DFT results

Formula  Symmetry  System  Functional  Remark  Result  experiment
palladium tetrafluoride  R3  -  DFT (r2SCAN)  -  density 3.84 g/cm³; energy above competing phases 68 meV/atom; cohesive energy 2.82 eV/atom  -
Sr2CaTeO6  I4/m  -  DFT (r2SCAN)  -  net magnetic moment 0.00 μB per atom  -
gamma-iron oxyhydroxide  Cmc2₁  -  r2SCAN+U  -  volume 9.3 Å³ per atom  volume 9.31 Å³/atom (diffraction)
TmPtSn  P-62m  -  DFT (PBE)  -  bulk modulus 113 GPa  -
Li₈Cu₃Sb₄  P4̄3m  -  DFT (r2SCAN)  -  net magnetic moment 0.00 μB per atom  -
cesium hexafluoroplatinate(IV)  P3̄m1  -  DFT (PBE)  -  net magnetic moment 0.00 μB per atom  -
TlCu₂F₇  Imma  -  r2SCAN+rVV10  -  volume 12.9 Å³ per atom  -
IrBe  Pm3̄m  -  DFT (r2SCAN)  -  formation energy -0.58 eV per atom  -
dicalcium aluminate  Pmc2₁  -  DD-r2SCANH  -  calculated band gap 6.72 eV  -
RhIr₂Si₂  P3̄m1  without spin polarization  DFT (PBE)  -  volume 14.3 Å³ per atom  -
Cu₂MnSe₄  I4̄2d  -  DFT (r2SCAN)  -  volume 22.8 Å³ per atom  -
Mn₂V₂O₉  C2/m  -  DFT (r2SCAN)  -  net magnetic moment 0.00 μB per atom  -
Ag3Ni2O4  P63/mmc  -  DFT (r2SCAN)  the magnetic order is undecided  largest atomic moment 0.97 μB; magnetisation 0.22 T; size of the spin polarisation at Fermi level 90 %; lead of parallel spins over the best other order 2 meV per magnetic atom  -
Zr₅Ta₃N₄  P4/mmm  -  DFT (r2SCAN)  -  net magnetic moment 0.00 μB per atom  -
lithium aluminum nitride  I4̄2d  -  DFT (r2SCAN)  -  formation energy -0.95 eV per atom  Li3AlN2 (cubic, Ia-3): formation enthalpy -567.8 kJ/mol (298 K, oxide melt solution calorimetry)
HfNAt  Pmmn  -  r2SCAN+rVV10  -  volume 24.8 Å³ per atom  -
NiOsF₆  R3̄  -  r2SCAN+U  -  volume 12.3 Å³ per atom  -
K₂Co₃O₆  P1  -  r2SCAN+U+rVV10  -  largest atomic moment 2.85 μB; magnetisation 0.00 T; lead of parallel spins over the best other order -299.3 meV per magnetic atom  -
EuB2O3F2  P31m  -  r2SCAN+U, with Eu²⁺ and U = 5 eV  -  position of the lowest empty 4f level by r2SCAN+U 13.8 eV; position of the highest filled 4f level by r2SCAN+U 2.7 eV  -
iron oxychloride  I4/m  -  r2SCAN+rVV10  -  calculated band gap 1.45 eV  FeOCl (Pmmn): band gap 1.9 eV
Tl₂Ca₂Se₃  R3̄m  -  DFT (PBE)  -  density 5.64 g/cm³; cohesive energy 3.56 eV/atom  -
Ge₃Si₂O₁₀  P6̄  -  DFT (PBE)  -  calculated least direct gap 4.32 eV  -
LaFe₂GeP  I4mm  -  DFT (r2SCAN)  -  volume 17.4 Å³ per atom  -
RbMg3Co2Tl6  P6/mmm  -  DFT (r2SCAN)  -  density 8.51 g/cm³; energy above competing phases 146 meV/atom; cohesive energy 2.24 eV/atom; states at Fermi level 0.47 per eV per atom  -
Ag2HgBr4  I-4  -  r2SCAN+rVV10  -  density 5.80 g/cm³; energy above competing phases 55 meV/atom; cohesive energy 2.28 eV/atom  -
MgV₆O₇  R3m  -  r2SCAN+U  -  formation energy -2.19 eV per atom  -
Ca2GeSiN4  Pbca  -  DFT (r2SCAN)  -  volume 12.7 Å³ per atom  -
Ta₃ReOs₄B₂  P4/mbm  -  DFT (PBE)  -  volume 13.8 Å³ per atom  -
Sr(NH3)2Cl2  C2/m  -  hybrid DFT (HSE06)  -  calculated least direct gap 6.39 eV  -
TlTaB₂O₆  Pmn2₁  -  DFT (PBE)  -  calculated least direct gap 3.59 eV  -
YNiTeO₆  P3̄1c  -  DFT (r2SCAN)  the magnetic order is undecided  net magnetic moment 0.11 μB per atom  -
Ca₃HgN  Cmcm  -  DFT (r2SCAN)  -  formation energy -0.71 eV per atom  -